At the GGA-PBEsol level, GaB2N2P (Cm) shows a volume of 13.0 Å³/atom. At the GGA-PBEsol level, Pb2HfTiO6 (P4mm) (+0.8% biaxial strain in the (001) plane) (remark: doubtful) shows an electron effective mass of 0.82 m_e. At the r²SCAN level, cubic barium titanium oxide (-1.6% uniaxial strain along [110]) (remark: without LO-TO splitting) shows a highest zone-center phonon of 486 cm-1. Measurements on unstrained BaTiO3 (P4mm) find a highest zone-centre phonon of 515 cm⁻¹ (single crystal, Raman). According to WC, CdCuS₂ (C2/m) (remark: without LO-TO splitting) has a highest zone-center phonon of 319 cm-1. According to r2SCAN+SOC, double perovskite LiSr2ReO6 (Fm-3m) has a volume of 12.1 Å³/atom. According to PW91, face-centered cubic titanium has a bulk modulus of 109 GPa. As measured, Ti (P63/mmc) has a bulk modulus of 104 GPa (293 K). At the DFT-LDA level, SiZrO₄ (I-4m2) (-3.6% biaxial strain in the (001) plane, other dimensions held) shows a calculated band gap of 3.29 eV. In experiments on unstrained SiZrO4 (I41/amd), the band gap is 7.1 eV (estimate from synchrotron-excited luminescence spectra). According to MACE-MPA-0 (machine-learned potential), In₅Zn (R32) (+1% biaxial strain in the (0001) plane, other dimensions held) has an energy relative to the unstrained cell of 1.155 meV/atom and a mean in-plane stress, positive in tension of 0.690 GPa. According to GGA-PBEsol, rubidium tetrachlorocuprate (Cmce) (+2% biaxial strain in the (001) plane) has a lattice constant a of 15.87 Å, a lattice constant b of 7.136 Å, a lattice constant c of 6.935 Å, a density of 3.182 g/cm³, a mean distance to the nearest neighbour of 2.592 Å and a shortest distance from Rb to its first shell of neighbours of 3.307 Å. Experimentally, Rb2CuCl4 (Cmce) has a = 15.534, b = 7.197, c = 7.187 Å (diffraction, on the paper's own axes). According to SevenNet-l3i5 (machine-learned potential), BaLiAs (P-6m2) (-1.2% biaxial strain in the (0001) plane) has a volume of 27.2 Å³/atom. At the GGA-PBEsol level, ScNbAs2 (P-6m2) (remark: without LO-TO splitting) shows a highest zone-center phonon of 307 cm-1. According to MACE-MPA-0 (machine-learned potential), Mn2FePtNi4 (Pmm2) (+3% biaxial strain in the (010) plane, other dimensions held) has an energy relative to the unstrained cell of 25.31 meV/atom and a mean in-plane stress, positive in tension of 10.07 GPa. At the GGA-PBEsol level, La8Te (P-62m) shows a lattice constant a of 9.578 Å, a lattice constant c of 3.829 Å, a density of 6.762 g/cm³, a mean distance to the nearest neighbour of 3.376 Å, a shortest distance from Te to its first shell of neighbours of 3.225 Å and a longest distance from Te to its first shell of neighbours of 3.829 Å. According to GGA-PBEsol, Au4InSn (C2) (+1.6% biaxial strain in the (001) plane, other dimensions held) has a mean distance to the nearest neighbour of 2.878 Å, a shortest distance from Au to its first shell of neighbours of 2.876 Å and a longest distance from Au to its first shell of neighbours of 3.524 Å. According to GGA-PBEsol, SnZnLi₃ (R3m) (+3.6% uniaxial strain along [0001], other dimensions held) has a density of states within about 0.2 eV of the Fermi level of 0.217 states/eV per atom. At the GFN1-xTB (tight binding) level, a 2D form of germanium carbide (+1.6% uniaxial strain along a shortest lattice vector) shows a calculated band gap of 2.35 eV.